Relaxed structures from a DFT study of Re on In's site in InSb (F-43m)

They can include metastable forms and reference structures, such as a clean host or a free molecule. Learned potentials proposed many of the starting structures, and made any amorphous part.

A periodic cell (In26ReSb27, net moment 2 μB), relaxed in HSE06:
54
Lattice="9.7811 0 -9.7811 0 9.7811 -9.7811 9.7811 9.7811 0" pbc="T T T"
Sb 18.09 18.055 -18.085
Sb 11.334 11.26 -17.977
Sb 14.673 14.678 -17.942
In 9.796 6.555 -16.318
In 9.78 13.03 -16.3
In 13.054 16.305 -16.295
In 16.349 19.559 -16.349
Sb 11.422 8.151 -14.658
Sb 8.152 11.404 -14.669
Sb 14.67 11.435 -14.672
Sb 11.415 14.681 -14.664
Sb 17.934 14.678 -14.676
Sb 14.673 17.959 -14.67
In 3.213 9.778 -12.993
In 9.784 9.78 -13.035
In 13.041 13.05 -13.03
In 16.291 16.302 -13.044
Sb 11.41 4.873 -11.396
Sb 8.15 8.145 -11.412
Sb 14.668 8.15 -11.414
Sb 18.013 11.239 -11.363
Sb 4.891 11.409 -11.411
Sb 11.41 11.413 -11.407
Sb 8.147 14.675 -11.416
Sb 14.671 14.675 -11.393
Sb 11.243 18.059 -11.267
Re 9.782 0.076 -9.776
In 9.782 6.519 -9.779
In 3.224 6.565 -9.78
In 16.334 6.558 -9.777
In 6.522 9.779 -9.781
In 13.041 9.779 -9.781
In 3.243 13.003 -9.765
In 9.778 13.048 -9.782
In 16.328 12.997 -9.788
Sb 8.155 4.872 -8.161
Sb 8.15 11.413 -8.155
Sb 11.411 14.673 -8.151
Sb 11.412 8.146 -8.15
Sb 4.894 8.151 -8.148
Sb 14.668 11.409 -8.149
In 3.259 3.269 -6.514
In 6.522 6.508 -6.529
In 3.278 9.78 -6.501
In 9.777 9.778 -6.526
In 6.523 13.049 -6.528
Sb 4.891 4.89 -4.89
Sb 8.14 8.149 -4.902
Sb 11.41 11.403 -4.895
In 0.011 3.244 -3.252
In 6.523 3.264 -3.263
In 6.501 9.778 -3.283
In 3.261 6.508 -3.248
In 9.774 6.552 -3.244

A periodic cell (In26ReSb27), relaxed in HSE06:
54
Lattice="9.7811 0 -9.7811 0 9.7811 -9.7811 9.7811 9.7811 0" pbc="T T T"
In 13.012 13.009 -19.555
Sb 11.27 11.273 -18.068
Sb 18.048 18.052 -18.047
Sb 14.668 14.668 -17.94
In 9.786 6.555 -16.317
In 13.019 9.799 -16.322
In 9.786 13.014 -16.326
In 13.048 16.304 -16.296
Sb 11.422 8.155 -14.664
Sb 8.157 11.414 -14.661
Sb 14.671 11.436 -14.672
Sb 11.405 14.67 -14.673
Sb 17.942 14.669 -14.669
Sb 14.672 17.954 -14.67
In 9.784 9.775 -13.035
In 16.324 9.799 -13.021
In 13.036 13.05 -13.03
In 16.297 16.301 -13.044
Sb 11.414 4.886 -11.411
Sb 8.152 8.143 -11.41
Sb 14.671 8.157 -11.417
Sb 4.897 11.412 -11.404
Sb 11.409 11.412 -11.408
Sb 8.153 14.679 -11.41
Sb 14.675 14.669 -11.398
Sb 18.071 11.275 -11.276
Sb 11.295 18.052 -11.295
In 6.552 3.228 -9.781
In 9.782 6.513 -9.78
In 3.238 6.553 -9.776
In 16.325 6.552 -9.78
In 6.525 9.774 -9.78
In 13.038 9.774 -9.781
In 9.78 13.046 -9.781
Re 9.778 19.524 -9.783
Sb 11.409 8.143 -8.151
Sb 8.151 11.411 -8.154
Sb 14.665 11.41 -8.157
Sb 11.406 14.677 -8.153
Sb 8.149 4.886 -8.148
Sb 4.892 8.157 -8.143
In 6.549 0.019 -6.544
In 3.261 3.268 -6.522
In 6.518 6.514 -6.521
In 9.778 9.775 -6.525
In 6.529 13.05 -6.527
Sb 4.89 4.887 -4.89
Sb 8.14 8.154 -4.896
Sb 11.404 11.412 -4.901
In 6.521 3.267 -3.256
In 3.266 6.514 -3.256
In 3.234 0.019 -3.234
In 0.001 3.234 -3.233
In 9.781 6.553 -3.242

A periodic cell (In26ReSb27, charge -1, net moment 3 μB), relaxed in HSE06:
54
Lattice="9.7811 0 -9.7811 0 9.7811 -9.7811 9.7811 9.7811 0" pbc="T T T"
In 13.01 13.028 -19.532
Sb 18.139 17.958 -18.1
Sb 11.286 11.339 -18.018
Sb 14.665 14.678 -17.929
In 16.411 19.512 -16.4
In 12.995 9.837 -16.34
In 16.287 13.036 -16.297
In 13.072 16.324 -16.278
Sb 11.422 8.153 -14.684
Sb 8.155 11.408 -14.693
Sb 14.669 11.395 -14.673
Sb 11.431 14.683 -14.669
Sb 17.909 14.687 -14.676
Sb 14.671 18.017 -14.672
In 9.784 9.779 -13.053
In 6.507 13.015 -13.051
In 16.271 16.327 -13.062
In 9.767 3.283 -13.04
In 13.055 6.543 -13.031
In 16.345 9.835 -13.005
In 13.055 13.035 -13.045
In 9.783 16.295 -13.024
In 12.934 19.513 -12.943
Sb 11.418 4.899 -11.411
Sb 8.144 8.153 -11.415
Sb 14.707 8.155 -11.406
Sb 4.858 11.404 -11.408
Sb 11.416 11.405 -11.412
Sb 8.136 14.645 -11.424
Sb 14.673 14.681 -11.414
Sb 18.049 11.351 -11.339
Sb 11.213 17.961 -11.236
Re 9.77 0.032 -9.789
In 9.782 6.525 -9.779
In 6.501 9.778 -9.78
In 13.061 9.778 -9.78
In 9.781 13.04 -9.779
In 16.332 13.033 -9.808
In 6.561 16.306 -9.759
In 13.006 16.307 -9.789
Sb 14.705 11.405 -8.155
Sb 8.146 4.898 -8.149
Sb 4.861 8.155 -8.148
Sb 11.418 8.155 -8.145
Sb 8.144 11.404 -8.149
Sb 11.428 14.641 -8.134
In 3.28 3.232 -6.505
In 9.8 3.273 -6.526
In 6.516 6.542 -6.522
In 9.778 9.778 -6.507
In 9.79 16.294 -6.529
Sb 4.891 4.894 -4.889
Sb 8.145 8.152 -4.871
Sb 11.405 11.409 -4.869

A periodic cell (In26ReSb27, charge -1, net moment 1 μB), relaxed in HSE06:
54
Lattice="9.7811 0 -9.7811 0 9.7811 -9.7811 9.7811 9.7811 0" pbc="T T T"
In 13.008 13.012 -19.535
Sb 18.115 18.07 -18.122
Sb 11.329 11.271 -18
Sb 14.671 14.679 -17.94
In 16.378 19.528 -16.369
In 13.038 9.793 -16.299
In 9.804 13.02 -16.323
In 16.298 13.052 -16.3
In 13.06 16.309 -16.285
In 19.548 16.336 -16.347
Sb 11.412 8.143 -14.676
Sb 8.149 11.41 -14.682
Sb 14.67 11.424 -14.672
Sb 11.41 14.679 -14.67
Sb 17.938 14.68 -14.673
Sb 14.672 17.981 -14.672
In 16.283 16.309 -13.056
In 13.046 6.527 -13.032
In 9.783 9.781 -13.049
In 16.305 9.798 -13.043
In 6.51 13.026 -13.044
In 19.539 13.012 -13.01
In 13.046 13.052 -13.04
In 9.797 16.327 -13.004
In 12.965 19.528 -12.974
Sb 11.407 4.884 -11.408
Sb 14.689 8.147 -11.409
Sb 8.144 8.153 -11.416
Sb 4.869 11.406 -11.413
Sb 11.417 11.406 -11.411
Sb 8.143 14.659 -11.419
Sb 14.672 14.678 -11.396
Sb 18.028 11.24 -11.328
Sb 11.211 18.068 -11.24
Re 9.79 0.077 -9.773
In 9.783 6.526 -9.779
In 6.506 9.78 -9.781
In 13.058 9.781 -9.778
In 9.781 13.042 -9.779
In 16.344 13.003 -9.808
In 6.57 16.331 -9.759
In 12.984 16.338 -9.799
Sb 8.153 4.884 -8.155
Sb 4.874 8.145 -8.153
Sb 11.417 8.155 -8.145
Sb 8.145 11.406 -8.149
Sb 14.692 11.408 -8.148
Sb 11.419 14.659 -8.141
In 3.276 3.247 -6.513
In 6.52 6.526 -6.526
In 9.78 9.782 -6.509
Sb 4.892 4.893 -4.888
Sb 8.148 8.144 -4.883
Sb 11.413 11.412 -4.88

A periodic cell (In26ReSb27, charge +2, net moment 2 μB), relaxed in DD-RSH-CAM:
54
Lattice="9.7811 0 -9.7811 0 9.7811 -9.7811 9.7811 9.7811 0" pbc="T T T"
Sb 11.245 11.279 -18.108
Sb 18.003 18.031 -18.004
Sb 14.67 14.661 -17.924
In 13.033 9.789 -16.311
Sb 11.418 8.167 -14.665
Sb 14.673 11.45 -14.67
Sb 11.417 14.664 -14.672
Sb 17.93 14.664 -14.67
Sb 14.671 17.918 -14.672
Sb 8.163 11.403 -14.65
In 6.524 6.518 -13.037
In 9.783 9.769 -13.024
In 16.314 9.789 -13.026
In 13.022 13.036 -13.021
Sb 11.407 4.918 -11.408
Sb 8.145 8.146 -11.417
Sb 14.665 8.167 -11.414
Sb 4.917 11.404 -11.401
Sb 11.406 11.401 -11.408
Sb 8.164 14.659 -11.4
Sb 14.673 14.663 -11.415
Sb 11.347 18.033 -11.33
Sb 18.09 11.295 -11.242
In 9.779 6.546 -9.783
In 6.54 9.771 -9.778
In 13.021 9.768 -9.783
In 9.78 13.016 -9.782
Re 9.774 19.472 -9.786
In 6.518 3.27 -9.72
In 3.271 6.523 -9.73
Sb 8.155 4.917 -8.153
Sb 8.154 11.401 -8.153
Sb 14.643 11.401 -8.161
Sb 11.397 14.655 -8.163
Sb 11.412 8.144 -8.147
Sb 4.9 8.169 -8.144
In 6.504 0.064 -6.503
In 3.261 3.277 -6.515
In 9.735 3.268 -6.522
In 0.044 6.526 -6.512
In 6.509 6.527 -6.502
In 13.037 6.519 -6.525
In 9.777 9.767 -6.537
In 6.543 13.036 -6.537
Sb 4.89 4.885 -4.891
Sb 8.146 8.167 -4.892
Sb 11.398 11.4 -4.914
In 3.279 0.065 -3.275
In 0.053 3.268 -3.257
In 6.522 3.278 -3.264
In 3.278 6.527 -3.274
In 9.747 6.528 -3.262
In 3.263 3.271 -0.055
In 6.516 6.523 -0.041

A periodic cell (In26ReSb27, charge +4), relaxed in DD-RSH-CAM with forces of up to 0.10 eV/Å left:
54
Lattice="9.7811 0 -9.7811 0 9.7811 -9.7811 9.7811 9.7811 0" pbc="T T T"
Sb 11.262 11.25 -18.127
Sb 18.047 18.044 -18.069
Sb 14.678 14.659 -17.927
In 13.029 9.803 -16.289
In 13.051 16.308 -16.29
Sb 11.4 8.149 -14.671
Sb 8.16 11.383 -14.667
Sb 14.68 11.44 -14.67
Sb 11.415 14.653 -14.66
Sb 17.929 14.666 -14.674
Sb 14.67 17.937 -14.667
In 13.036 6.539 -13.042
In 9.775 9.787 -13.029
In 16.31 9.801 -13.023
In 13.026 13.052 -13.009
In 16.286 16.301 -13.046
Sb 11.391 4.917 -11.402
Sb 8.133 8.127 -11.424
Sb 14.669 8.142 -11.412
Sb 4.898 11.401 -11.416
Sb 11.403 11.375 -11.404
Sb 8.156 14.637 -11.407
Sb 14.67 14.652 -11.392
Sb 18.102 11.262 -11.253
Sb 11.285 18.058 -11.254
In 9.77 6.566 -9.775
In 6.528 9.797 -9.792
In 13.033 9.783 -9.78
In 9.782 13.037 -9.785
Re 9.778 19.524 -9.782
In 6.536 3.265 -9.742
In 3.266 6.532 -9.732
Sb 8.157 4.902 -8.155
Sb 8.153 11.383 -8.155
Sb 14.661 11.386 -8.164
Sb 11.402 14.64 -8.16
Sb 11.423 8.122 -8.14
Sb 4.895 8.161 -8.14
In 6.531 0.018 -6.535
In 3.28 3.278 -6.514
In 9.739 3.283 -6.51
In 0.027 6.535 -6.531
In 6.515 6.536 -6.511
In 9.789 9.79 -6.534
In 6.545 13.061 -6.537
Sb 4.883 4.898 -4.889
Sb 8.149 8.151 -4.889
Sb 11.413 11.383 -4.898
In 3.262 0.024 -3.255
In 0.044 3.282 -3.268
In 6.523 3.284 -3.295
In 9.748 6.534 -3.253
In 3.261 3.294 -0.041
In 6.531 6.538 -0.027

A periodic cell (In26ReSb27, charge -2), relaxed in DD-RSH-CAM:
54
Lattice="9.7811 0 -9.7811 0 9.7811 -9.7811 9.7811 9.7811 0" pbc="T T T"
In 13.005 12.972 -19.509
In 16.364 16.368 -19.517
Sb 18.166 18.143 -18.212
Sb 14.662 14.685 -17.964
Sb 11.379 11.227 -17.942
In 19.484 16.375 -16.397
In 16.388 19.493 -16.407
In 9.825 12.981 -16.321
In 16.287 13.066 -16.307
In 13.06 16.294 -16.287
Sb 11.393 8.111 -14.686
Sb 8.131 11.395 -14.693
Sb 14.655 11.429 -14.688
Sb 11.392 14.683 -14.676
Sb 17.948 14.681 -14.679
Sb 14.666 17.99 -14.677
In 9.778 9.773 -13.058
In 16.269 16.288 -13.068
In 13.01 6.486 -13.028
In 6.517 13.023 -13.036
In 19.484 12.952 -13.015
In 13.042 13.065 -13.048
In 9.83 16.364 -12.986
In 12.933 19.495 -12.958
Sb 11.39 4.816 -11.416
Sb 8.144 8.129 -11.419
Sb 14.666 8.121 -11.424
Sb 17.986 11.148 -11.376
Sb 4.861 11.393 -11.424
Sb 11.404 11.412 -11.417
Sb 8.132 14.695 -11.433
Sb 14.667 14.679 -11.382
Sb 11.126 18.142 -11.185
In 16.34 12.94 -9.863
In 12.939 16.378 -9.857
Re 9.803 0.203 -9.762
In 9.774 6.475 -9.787
In 6.504 9.771 -9.784
In 13.046 9.77 -9.789
In 9.771 13.071 -9.79
Sb 8.144 4.815 -8.172
Sb 4.874 8.112 -8.168
Sb 11.401 8.129 -8.158
Sb 8.142 11.412 -8.158
Sb 14.68 11.399 -8.153
Sb 11.409 14.696 -8.15
In 6.531 6.485 -6.553
In 3.29 9.745 -6.489
In 9.771 9.773 -6.514
In 13.028 13.033 -6.54
Sb 4.882 4.875 -4.897
Sb 8.137 8.119 -4.898
Sb 11.412 11.404 -4.886
In 6.472 9.769 -3.312

A periodic cell (In26ReSb27, charge -4), relaxed in DD-RSH-CAM:
54
Lattice="9.7811 0 -9.7811 0 9.7811 -9.7811 9.7811 9.7811 0" pbc="T T T"
In 13.016 12.991 -19.47
In 16.431 16.4 -19.418
Sb 18.262 18.204 -18.198
Sb 11.387 11.275 -17.94
Sb 14.681 14.697 -17.937
In 19.465 16.374 -16.394
In 16.425 19.483 -16.418
In 13.068 9.811 -16.263
In 9.857 12.994 -16.321
In 16.279 13.062 -16.278
In 13.08 16.301 -16.268
Sb 11.409 8.108 -14.687
Sb 8.143 11.415 -14.686
Sb 11.416 14.69 -14.67
Sb 17.934 14.701 -14.674
Sb 14.672 18.039 -14.67
Sb 14.711 11.418 -14.634
In 9.791 9.77 -13.063
In 13.066 13.059 -13.062
In 16.253 16.292 -13.081
In 13.013 6.508 -12.984
In 16.334 9.789 -13.014
In 19.449 12.96 -13.032
In 6.545 13.054 -13.009
In 9.929 16.389 -12.924
In 12.922 19.487 -12.925
Sb 11.388 4.796 -11.41
Sb 8.14 8.133 -11.417
Sb 14.713 8.108 -11.379
Sb 4.868 11.415 -11.413
Sb 11.41 11.426 -11.41
Sb 8.15 14.749 -11.413
Sb 14.662 14.701 -11.397
Sb 18.032 11.216 -11.329
Sb 11.133 18.204 -11.099
In 16.321 12.953 -9.903
In 12.939 16.383 -9.874
In 9.775 6.463 -9.786
In 6.497 9.773 -9.766
In 13.065 9.773 -9.788
In 9.786 13.11 -9.776
Re 9.824 0.288 -9.74
Sb 8.144 4.798 -8.177
Sb 11.408 8.132 -8.154
Sb 4.869 8.114 -8.148
Sb 8.152 11.428 -8.149
Sb 14.702 11.409 -8.146
Sb 11.44 14.72 -8.121
In 3.271 3.257 -6.521
In 6.571 6.511 -6.55
In 9.774 9.774 -6.496
Sb 4.902 4.908 -4.877
Sb 8.185 8.105 -4.851
Sb 11.422 11.415 -4.87

A periodic cell (In26ReSb27, charge -3, net moment 1 μB), relaxed in DD-RSH-CAM:
54
Lattice="9.7811 0 -9.7811 0 9.7811 -9.7811 9.7811 9.7811 0" pbc="T T T"
In 13.006 12.976 -19.489
In 16.383 16.363 -19.484
Sb 18.2 18.139 -18.224
Sb 11.357 11.252 -17.966
Sb 14.663 14.685 -17.953
In 19.458 16.361 -16.405
In 16.41 19.475 -16.427
In 9.844 12.986 -16.324
In 16.276 13.058 -16.295
In 13.071 16.297 -16.277
Sb 11.39 8.101 -14.701
Sb 8.134 11.396 -14.701
Sb 14.661 11.406 -14.681
Sb 11.404 14.682 -14.678
Sb 17.93 14.687 -14.679
Sb 14.665 18.02 -14.678
In 9.782 9.767 -13.068
In 13.054 13.057 -13.058
In 16.256 16.294 -13.079
In 13.006 6.494 -13.022
In 6.518 13.018 -13.035
In 19.461 12.963 -13.027
In 9.86 16.355 -12.97
In 12.91 19.477 -12.939
Sb 11.391 4.807 -11.42
Sb 8.141 8.128 -11.42
Sb 14.684 8.109 -11.415
Sb 18 11.198 -11.364
Sb 4.852 11.393 -11.422
Sb 11.405 11.411 -11.419
Sb 8.128 14.697 -11.434
Sb 14.664 14.687 -11.396
Sb 11.107 18.139 -11.157
In 16.33 12.951 -9.887
In 12.927 16.368 -9.883
Re 9.795 0.214 -9.769
In 9.773 6.464 -9.789
In 6.493 9.765 -9.78
In 13.054 9.764 -9.794
In 9.773 13.079 -9.787
Sb 8.139 4.807 -8.172
Sb 4.855 8.104 -8.171
Sb 11.402 8.125 -8.159
Sb 8.14 11.411 -8.157
Sb 14.691 11.398 -8.157
Sb 11.417 14.697 -8.143
In 6.535 6.494 -6.559
In 3.26 9.772 -6.514
In 9.766 9.766 -6.508
In 13.03 13.022 -6.54
Sb 4.883 4.877 -4.897
Sb 8.146 8.105 -4.881
Sb 11.407 11.403 -4.879
In 6.506 9.784 -3.28

A periodic cell (In26ReSb27, charge +4, net moment 2 μB), relaxed in DD-RSH-CAM:
54
Lattice="9.7811 0 -9.7811 0 9.7811 -9.7811 9.7811 9.7811 0" pbc="T T T"
Sb 11.263 11.294 -18.09
Sb 18.026 18.023 -18.027
Sb 14.677 14.649 -17.926
In 13.034 9.804 -16.309
In 13.047 16.305 -16.294
Sb 11.411 8.158 -14.667
Sb 8.148 11.398 -14.659
Sb 14.675 11.435 -14.67
Sb 11.417 14.651 -14.667
Sb 17.935 14.654 -14.67
Sb 14.672 17.92 -14.67
In 13.045 6.538 -13.047
In 9.767 9.795 -13.035
In 16.315 9.803 -13.027
In 13.022 13.056 -13.015
In 16.297 16.299 -13.047
Sb 11.402 4.915 -11.406
Sb 8.136 8.126 -11.423
Sb 14.665 8.152 -11.413
Sb 4.906 11.402 -11.415
Sb 11.404 11.372 -11.408
Sb 8.158 14.633 -11.408
Sb 14.671 14.652 -11.41
Sb 18.072 11.309 -11.26
Sb 11.327 18.025 -11.305
In 9.776 6.565 -9.783
In 6.528 9.798 -9.794
In 13.03 9.794 -9.769
In 9.781 13.036 -9.782
Re 9.775 19.506 -9.786
In 6.516 3.276 -9.718
In 3.272 6.516 -9.726
Sb 8.158 4.914 -8.155
Sb 8.157 11.372 -8.157
Sb 11.404 14.632 -8.156
Sb 11.42 8.119 -8.142
Sb 4.898 8.159 -8.148
Sb 14.651 11.396 -8.148
In 6.511 0.041 -6.514
In 3.272 3.279 -6.505
In 9.731 3.279 -6.514
In 0.048 6.519 -6.514
In 6.516 6.538 -6.514
In 9.792 9.793 -6.528
In 6.55 13.056 -6.537
Sb 4.888 4.898 -4.892
Sb 8.152 8.151 -4.893
Sb 11.412 11.395 -4.906
In 3.269 0.043 -3.266
In 0.056 3.272 -3.262
In 6.508 3.285 -3.276
In 9.745 6.526 -3.259
In 3.266 3.285 -0.055
In 6.516 6.522 -0.044

A periodic cell (In26ReSb27, net moment 2 μB), relaxed in DD-RSH-CAM:
54
Lattice="9.7811 0 -9.7811 0 9.7811 -9.7811 9.7811 9.7811 0" pbc="T T T"
Sb 18.093 18.057 -18.089
Sb 11.335 11.255 -17.975
Sb 14.673 14.678 -17.943
In 16.352 19.555 -16.352
In 9.793 6.559 -16.32
In 13.061 9.784 -16.281
In 9.785 13.026 -16.302
In 13.055 16.306 -16.295
Sb 11.423 8.152 -14.659
Sb 8.152 11.405 -14.671
Sb 14.67 11.438 -14.672
Sb 11.414 14.682 -14.664
Sb 17.935 14.678 -14.676
Sb 14.673 17.962 -14.67
In 9.784 9.78 -13.036
In 13.04 13.05 -13.029
In 16.29 16.302 -13.045
In 12.992 19.556 -12.99
Sb 11.41 4.87 -11.395
Sb 8.15 8.145 -11.412
Sb 14.67 8.15 -11.414
Sb 18.011 11.233 -11.366
Sb 4.889 11.409 -11.412
Sb 11.409 11.413 -11.407
Sb 8.147 14.677 -11.416
Sb 14.671 14.675 -11.392
Sb 11.24 18.061 -11.264
Re 9.782 0.08 -9.777
In 9.781 6.518 -9.779
In 3.222 6.567 -9.783
In 16.335 6.559 -9.775
In 6.521 9.779 -9.782
In 13.041 9.779 -9.78
In 3.24 13 -9.76
In 9.778 13.049 -9.783
In 16.332 12.994 -9.792
Sb 8.156 4.869 -8.162
Sb 8.151 11.412 -8.155
Sb 11.411 14.675 -8.151
Sb 11.412 8.146 -8.149
Sb 4.893 8.151 -8.147
Sb 14.669 11.409 -8.149
In 3.259 3.269 -6.515
In 6.524 6.508 -6.531
In 9.777 9.778 -6.525
In 6.523 13.05 -6.529
Sb 4.891 4.891 -4.89
Sb 8.14 8.149 -4.901
Sb 11.41 11.404 -4.894
In 6.523 3.263 -3.263
In 6.499 9.781 -3.285
In 3.26 6.508 -3.247
In 9.777 6.554 -3.243
In 9.788 13.021 -3.249

A periodic cell (In26ReSb27), relaxed in DD-RSH-CAM:
54
Lattice="9.7811 0 -9.7811 0 9.7811 -9.7811 9.7811 9.7811 0" pbc="T T T"
In 13.009 13.005 -19.55
Sb 11.263 11.265 -18.074
Sb 18.049 18.056 -18.047
Sb 14.668 14.669 -17.941
In 9.785 6.558 -16.318
In 13.017 9.804 -16.324
In 9.791 13.012 -16.329
In 13.049 16.304 -16.296
Sb 11.425 8.155 -14.664
Sb 8.159 11.415 -14.661
Sb 14.671 11.439 -14.672
Sb 11.405 14.67 -14.672
Sb 17.943 14.67 -14.669
Sb 14.672 17.955 -14.67
In 9.778 3.231 -13.011
In 9.784 9.774 -13.036
In 16.325 9.803 -13.02
In 13.036 13.052 -13.029
In 16.297 16.3 -13.044
Sb 11.414 4.883 -11.41
Sb 8.153 8.142 -11.41
Sb 14.671 8.158 -11.418
Sb 4.897 11.413 -11.402
Sb 11.409 11.411 -11.408
Sb 8.154 14.68 -11.41
Sb 14.676 14.669 -11.396
Sb 18.076 11.268 -11.271
Sb 11.295 18.056 -11.294
In 9.781 6.511 -9.78
In 3.237 6.556 -9.777
In 16.326 6.554 -9.779
In 6.525 9.773 -9.78
In 13.038 9.773 -9.781
In 9.78 13.046 -9.781
In 16.336 13.006 -9.786
Re 9.777 19.517 -9.784
Sb 11.409 8.143 -8.151
Sb 8.151 11.411 -8.155
Sb 14.665 11.411 -8.159
Sb 11.406 14.678 -8.153
Sb 8.15 4.883 -8.149
Sb 4.892 8.158 -8.142
In 6.548 0.02 -6.543
In 3.261 3.269 -6.522
In 6.519 6.513 -6.523
In 9.777 9.774 -6.525
In 6.53 13.052 -6.527
Sb 4.89 4.888 -4.89
Sb 8.139 8.155 -4.896
Sb 11.403 11.413 -4.901
In 6.521 3.268 -3.256
In 3.265 6.513 -3.254
In 3.234 0.021 -3.235
In 9.783 6.556 -3.242

A periodic cell (In26ReSb27, charge -1, net moment 3 μB), relaxed in DD-RSH-CAM:
54
Lattice="9.7811 0 -9.7811 0 9.7811 -9.7811 9.7811 9.7811 0" pbc="T T T"
In 13.01 13.027 -19.529
Sb 18.143 17.952 -18.103
Sb 11.285 11.341 -18.019
Sb 14.664 14.679 -17.928
In 16.415 19.507 -16.405
In 12.994 9.841 -16.342
In 16.287 13.035 -16.298
In 9.804 13.054 -16.307
In 13.074 16.327 -16.276
Sb 11.423 8.154 -14.685
Sb 8.154 11.408 -14.696
Sb 14.669 11.393 -14.673
Sb 11.432 14.684 -14.669
Sb 17.907 14.688 -14.676
Sb 14.671 18.025 -14.672
In 9.783 9.779 -13.054
In 6.506 13.013 -13.051
In 16.269 16.33 -13.063
In 9.764 3.284 -13.04
In 13.055 6.544 -13.031
In 16.346 9.839 -13.004
In 13.054 13.035 -13.045
In 9.785 16.295 -13.024
In 12.929 19.508 -12.938
Sb 11.419 4.897 -11.412
Sb 8.144 8.153 -11.415
Sb 14.709 8.156 -11.406
Sb 4.855 11.404 -11.409
Sb 11.415 11.404 -11.411
Sb 8.135 14.646 -11.425
Sb 14.673 14.682 -11.415
Sb 18.049 11.355 -11.339
Sb 11.209 17.955 -11.231
Re 9.77 0.031 -9.79
In 9.782 6.524 -9.779
In 6.5 9.778 -9.781
In 13.062 9.778 -9.78
In 9.781 13.041 -9.78
In 16.332 13.033 -9.811
In 6.561 16.305 -9.757
In 13.007 16.306 -9.79
Sb 8.144 11.404 -8.15
Sb 14.708 11.404 -8.154
Sb 8.145 4.896 -8.148
Sb 4.859 8.156 -8.148
Sb 11.418 8.154 -8.144
Sb 11.429 14.641 -8.133
In 3.28 3.23 -6.505
In 6.516 6.542 -6.523
In 9.778 9.778 -6.506
In 9.789 16.294 -6.529
Sb 4.891 4.895 -4.889
Sb 8.144 8.152 -4.87
Sb 11.406 11.409 -4.866

A periodic cell (In26ReSb27, charge -1, net moment 1 μB), relaxed in DD-RSH-CAM:
54
Lattice="9.7811 0 -9.7811 0 9.7811 -9.7811 9.7811 9.7811 0" pbc="T T T"
In 13.005 13.01 -19.53
Sb 18.118 18.069 -18.125
Sb 11.325 11.266 -18.003
Sb 14.67 14.68 -17.941
In 16.382 19.526 -16.373
In 13.037 9.797 -16.299
In 9.808 13.02 -16.325
In 16.298 13.053 -16.301
In 13.062 16.311 -16.284
In 19.548 16.336 -16.347
Sb 11.413 8.143 -14.677
Sb 8.15 11.41 -14.684
Sb 14.669 11.426 -14.673
Sb 11.411 14.681 -14.67
Sb 17.937 14.681 -14.674
Sb 14.672 17.987 -14.671
In 16.281 16.311 -13.057
In 13.046 6.529 -13.03
In 9.783 9.781 -13.05
In 16.305 9.802 -13.043
In 19.534 13.012 -13.008
In 13.046 13.052 -13.039
In 9.798 16.326 -13.004
In 12.961 19.527 -12.971
Sb 11.408 4.884 -11.408
Sb 14.691 8.147 -11.409
Sb 8.144 8.152 -11.416
Sb 4.866 11.406 -11.411
Sb 11.416 11.406 -11.411
Sb 8.142 14.657 -11.421
Sb 14.672 14.68 -11.395
Sb 18.031 11.235 -11.326
Sb 11.207 18.067 -11.238
Re 9.79 0.075 -9.773
In 9.783 6.525 -9.779
In 6.506 9.78 -9.781
In 13.058 9.78 -9.778
In 9.781 13.043 -9.779
In 16.348 13.002 -9.812
In 6.571 16.33 -9.758
In 12.983 16.338 -9.8
Sb 8.153 4.884 -8.155
Sb 4.872 8.146 -8.153
Sb 11.417 8.154 -8.145
Sb 8.145 11.406 -8.149
Sb 14.695 11.408 -8.149
Sb 11.421 14.657 -8.139
In 3.278 3.244 -6.511
In 6.52 6.528 -6.526
In 9.78 9.781 -6.509
Sb 4.892 4.895 -4.888
Sb 8.148 8.144 -4.882
Sb 11.412 11.413 -4.878
In 6.508 3.242 -3.264

A periodic cell (In26ReSb27, charge +1, net moment 3 μB), relaxed in HSE06:
54
Lattice="9.7811 0 -9.7811 0 9.7811 -9.7811 9.7811 9.7811 0" pbc="T T T"
Sb 11.348 11.252 -17.986
Sb 18.03 18.049 -18.031
Sb 14.676 14.676 -17.928
In 9.81 6.557 -16.299
In 13.077 9.782 -16.263
In 9.785 13.027 -16.301
Sb 11.425 8.161 -14.65
Sb 14.677 11.454 -14.665
Sb 11.419 14.677 -14.664
Sb 17.939 14.675 -14.668
Sb 14.676 17.931 -14.667
Sb 8.166 11.414 -14.647
In 6.527 6.519 -13.033
In 9.789 9.776 -13.02
In 13.037 13.052 -13.022
Sb 11.407 4.879 -11.393
Sb 8.154 8.145 -11.408
Sb 14.662 8.159 -11.414
Sb 4.911 11.412 -11.395
Sb 11.412 11.416 -11.405
Sb 8.163 14.684 -11.401
Sb 14.677 14.674 -11.398
Sb 18.003 11.236 -11.346
Sb 11.31 18.048 -11.315
Re 9.787 0.024 -9.776
In 6.544 3.239 -9.756
In 9.785 6.527 -9.776
In 16.311 6.551 -9.796
In 6.541 9.776 -9.774
In 13.028 9.775 -9.782
In 3.253 13.022 -9.779
In 9.782 13.04 -9.779
In 3.257 6.556 -9.748
Sb 8.17 4.879 -8.153
Sb 8.155 11.416 -8.15
Sb 14.655 11.409 -8.156
Sb 11.402 14.681 -8.157
Sb 11.414 8.147 -8.147
Sb 4.909 8.162 -8.138
In 6.528 0.057 -6.514
In 3.263 3.286 -6.518
In 6.527 6.51 -6.519
In 13.044 6.523 -6.519
In 9.778 9.775 -6.533
In 6.536 13.052 -6.527
Sb 4.894 4.893 -4.886
Sb 8.146 8.157 -4.901
Sb 11.405 11.409 -4.909
In 3.264 0.057 -3.255
In 6.527 3.283 -3.252
In 3.264 6.511 -3.25
In 9.769 6.55 -3.256
In 6.493 9.775 -3.29
In 0.022 3.244 -3.244
